First-principles data

DFT (PBEsol) gives epsilon-CoSi an a-axis lattice constant of 4.387 Å, a density of 6.847 g/cm3 and an average nearest-neighbor distance of 2.298 Å. In the lab, it shows a = 4.444 Å (cubic) and a density of 6.56 g/cm³ (300 K).

DFT (PBE) predicts that cubic BaZrO3 (+0.5% uniaxial strain along [111]) has an a-axis lattice constant of 4.239 Å, a density of 6.027 g/cm3, an average nearest-neighbor distance of 2.294 Å, a minimum first-shell distance around Ba of 2.991 Å, a first-shell Ba bond distance (max.) of 3.004 Å and an average transverse strain of -0.130 %. As measured, unstrained BaZrO3 (cubic, Pm-3m) has a = 4.185 Å and a density of 6.26 g/cm³ (theoretical (X-ray) density).

DFT (PBE) predicts that Ba2YCu4O8 (space group #65) has an a-axis lattice constant of 3.890 Å, a unit-cell edge length b of 27.50 Å, a unit-cell parameter c of 3.881 Å, a density of 5.964 g/cm3 and an average nearest-neighbor distance of 2.056 Å. Experiment gives Ba2YCu4O8 (Cmmm) a = 3.869, b = 27.201, c = 3.839 Å (diffraction, on the paper's own axes) and a density of 6.1 g/cm³.

r2SCAN meta-GGA predicts that sederholmite (NiSe) (at 7.5 GPa) has an a-axis lattice constant of 3.595 Å, a unit-cell parameter c of 5.149 Å, a density of 7.932 g/cm3, an average nearest-neighbor distance of 2.442 Å, a minimum first-shell distance around Ni of 2.442 Å and a first-shell Ni bond distance (max.) of 2.574 Å. Measurements on NiSe (NiAs type, P63/mmc) at ambient pressure find a = 3.667, c = 5.341 Å. Measurements on NiSe (hexagonal, P63/mmc) at ambient pressure find a density of 7.2 g/cm³ (298 K).